First-principles data

Q: What does GGA-PBEsol give for CsKSb2O4 (C2) (remark: doubtful: it relaxed to a cell whose proportions differ from the given one's by over 8%)?
A: The electron effective mass m* is 0.81 m₀.

Q: What does WC give for TiCoGe (P6_3/mmc) (at the lattice parameters of MnCoGe)?
A: The calculated VBM–CBM gap is 0.00 eV.

Q: What does BEEF-vdW give for BaSrCa2Au4Ag4 (C2/m)?
A: The calculated VBM–CBM gap is 0.00 eV.

Q: What does GGA-PBEsol give for Sr2PtCuAs2 (P-6m2)?
A: The formation enthalpy is -0.91 eV/atom.

Task: estimate the PET-OMat-S (machine-learned potential) result for KHBr2 (R-3m) (-1.2% uniaxial strain along [1-100]).
Answer: cell volume per atom 38.0 Å3/atom

Task: estimate the optB88-vdW result for wurtzite InP ((10-10) in-plane biaxial strain of -4.5%, no out-of-plane cell relaxation).
Answer: E_strain 52.50 meV/atom and mean in-plane stress (negative in compression) -7.618 GPa

Q: What does GGA-PBEsol give for YCa2SbO6 (R3)?
A: The hole effective mass (harmonic mean over directions) is 3.077 m₀, the arithmetic mean of the Voigt and Reuss shear moduli is 69.12 GPa, the isotropic Young's modulus in the Voigt–Reuss–Hill (VRH) scheme is 177.8 GPa, the C11 is 254.7 GPa and the C12 is 113.7 GPa.

When unstrained CaF2 (fluorite, Fm-3m) is measured, the smallest direct gap is 11.7 eV (single crystal, Γ15-Γ1 interband transition, above exciton peak, reflection spectra).
Q: What does optB88-vdW give for CaF2 (Fm-3m) (+2.25% shear strain between [001] and [110])?
A: The calculated E_g (direct) is 7.542 eV.

Task: estimate the GGA-PBEsol result for Mg2Cd3S5 (Imm2) (-1% biaxial strain in the (100) plane).
Answer: E_strain 1.297 meV/atom and mean in-plane stress (negative in compression) -0.868 GPa

Task: estimate the PET-OMat-S (machine-learned potential) result for Fe3PdP (Pm-3m).
Answer: lowest zone-centre optic mode frequency (negative when imaginary) -154.2 cm^-1

Q: What does r2SCAN+D3(BJ)-ATM give for BaCdPt2In (F222)?
A: The formation enthalpy is -0.71 eV/atom.

Task: estimate the HSE result for Sr2Ir2CdSi (P4mm).
Answer: cell volume per atom 24.7 Å3/atom

Q: What does rVV10 give for 2H-NbS2 ([1-100], [0001] shear strain component = +4.5%)?
A: The electronic density of states near the Fermi level (within about 0.2 eV) is 0.961 states/eV per atom, the E_strain is 1.715 meV/atom and the shear component of the stress tensor is 0.583 GPa.

Experimentally, La2CuO4 (Cmce) has a volume of 13.58 Å³/atom (diffraction).
Task: estimate the PET-OMat-S (machine-learned potential) result for T′-La2CuO4 (I4/mmm).
Answer: cell volume per atom 14.6 Å3/atom

Task: estimate the MACE-MPA-0 (machine-learned potential) result for CoSn4 (Ccce).
Answer: formation enthalpy -0.05 eV/atom

Q: What does mBEEF give for Hf2S (P63/mmc) (-1.2% biaxial strain in the (10-10) plane)?
A: The cell volume per atom is 18.7 Å3/atom.

Task: estimate the PET-OMAD-S (machine-learned potential) result for TiPtGe (P63/mmc).
Answer: lowest zone-centre optic mode frequency (negative when imaginary) 63.35 cm^-1

Experimentally, unstrained Cu2Sn0.5Si0.5S3 (alloy, Cc) has a band gap of 1.4 eV.
Q: What does DD-PBE0 give for Cu4SnSiS6 (Cm) (-2.4% (001) biaxial strain)?
A: The calculated VBM–CBM gap is 1.12 eV.

Q: What does r²SCAN give for SrRu2GeAs (I4mm) (+2% (001) biaxial strain)?
A: The out-of-plane strain normal to (001) is -1.831 %.

Task: estimate the LAK result for Ga2AlN2P (P3m1) (+1% (11-20) biaxial strain).
Answer: electronic density of states near the Fermi level (within about 0.2 eV) 0.047 states/eV per atom

Task: estimate the LDA result for ZnSnF6 (P312).
Answer: electron effective mass m* 0.47 m₀

Q: What does LDA give for GeSi6C (P3m1)?
A: The formation enthalpy is 0.29 eV/atom.

Q: What does HISS give for orthorhombic SrCuO2?
A: The cell volume per atom is 13.7 Å3/atom.

Task: estimate the HSE result for BaTi2Ir2 (I4/mmm) (remark: without LO-TO splitting).
Answer: top zone-centre optical mode 302 cm^-1